First-principles data

Formula  Space group  Case  Theory  Remark  Result  experiment
Bi2Te3  R-3m  -1.2% isotropic strain within the (0001) plane  PBE+D3(BJ)  -  lowest zone-center optical phonon frequency (negative if imaginary) 42.14 cm^-1  -
VIrSi2  Pmc21  -3% isotropic strain within the (001) plane  GGA-PBEsol  -  volume 13.0 A^3/atom  -
Mg5CdO6  Cm  -  GGA-PBEsol  -  average distance from the Cd site to its 5 nearest neighbors 2.203 Å  -
ordered In0.5Ga0.5As  Cm  +1.6% strain applied along the [010] axis  GGA-PBEsol  -  maximum first-shell As–neighbour separation r_max 2.638 Å; mean ε_trans -0.432 %  -
As2SeTe2  R-3m  -  PBE+D3(BJ)  doubtful: the gap is so narrow that the bands may be inverted  directionally averaged hole effective mass (harmonic mean) 0.096 m_0  -
B2 MgAu  -  15 GPa  GGA-PBEsol  -  mean density of states in a window of roughly ±0.2 eV centred on E_F 0.259 states/eV per atom; mean Fermi speed 13.70 10⁵ m/s; m.p. 2234 K  MgAu (Pm-3m) at ambient pressure: melting point 1160 °C (thermal analysis)
ZrNb2CN2  P-3m1  -  MACE-MPA-0 (machine-learned potential)  -  stiffness matrix element C44 146.6 GPa; ν_VRH 0.319; longitudinal acoustic velocity (polycrystalline average) 7.417 km/s; aggregate shear-wave velocity V_S 3.826 km/s; Debye characteristic temperature from elastic data 563.6 K  -
Ba2ZrTiO6  Fm-3m  -  HSE  -  theoretical E_g^dir 3.889 eV  -
Mg3Be3Zn2S8  C2/m  2 GPa  GGA-PBE  -  theoretical E_g 0.97 eV  -
Bi3SbSe3Te3  Cm  +3% isotropic strain within the (001) plane  MACE-MPA-0 (machine-learned potential)  -  strain energy per atom 3.021 meV/atom; average in-plane normal stress (+ tensile, − compressive) 0.432 GPa  -
Sc3GaO6  R3  +1.2% strain applied along the [1-100] axis  MACE-MPA-0 (machine-learned potential)  -  strain energy per atom 1.032 meV/atom; uniaxial stress (+ tensile, − compressive) 2.394 GPa  -
calcite-type AlBO3  -  -  PET-OMat-S (machine-learned potential)  -  volume 8.1 A^3/atom  volume 7.91 Å³/atom (diffraction)
Ti3CN2  P21/m  -2% isotropic strain within the (001) plane  GGA-PBE  -  unit cell dimension a 5.137 Å; unit cell dimension b 2.961 Å; unit-cell edge length c 7.490 Å; density 5.354 g/cm^3; average nearest-neighbor distance 2.105 Å; distance from titanium to the closest atom in its first coordination shell 2.098 Å  -
CsCNSe  Pnma  -  MACE-MPA-0 (machine-learned potential)  -  E_f -0.44 eV atom⁻¹  -
SnSiC2  P63mc  -1.5% uniaxial strain along [11-20]  SevenNet-l3i5 (machine-learned potential)  -  volume 13.1 A^3/atom  -
K2CaC2O6  R-3m  -1.5% biaxial strain in the (0001) plane  r²SCAN  -  volume 13.6 A^3/atom  unstrained K2CaC2O6 (R-3m): volume 13.76 Å³/atom (diffraction)
ordered Ta0.125Nb0.875N  Pmm2  ε = +4.5% along [010], all other strain components zero  r²SCAN  -  mean density of states in a window of roughly ±0.4 eV centred on E_F 0.165 states/eV per atom; strain energy per atom 41.57 meV/atom; uniaxial stress (+ tensile, − compressive) 27.38 GPa  -
Pb3Zr2TiO9  Amm2  -4.5% biaxial strain in the (100) plane  GGA-PBE  -  electron band mass 0.31 m_0  -
InTe  -  sheet  HSE06@PBE  -  theoretical E_g 1.93 eV  -
LaPt2Si2  I4/mmm  -  r²SCAN+D3(BJ)-ATM  -  mean density of states in a window of roughly ±0.2 eV centred on E_F 0.551 states/eV per atom  -
AuO2  Fd-3m  -  WC  doubtful: it includes the strain energy of another functional's geometry  E_f 0.33 eV atom⁻¹  -
GeSb2S4  -  ultrathin sheet, in-plane ε_xx = ε_yy = -0.5%  DFT-LDA  doubtful  valence band maximum below the vacuum level 6.18 eV  -
SrAg2Si2  I4/mmm  -  GGA-PBEsol  -  volume 19.5 A^3/atom  volume 20.11 Å³/atom (diffraction)
Ge5Si9  R3m  -  MACE-MPA-0 (machine-learned potential)  without LO-TO splitting  maximum zone-center phonon frequency (no LO-TO splitting) 409 cm^-1  -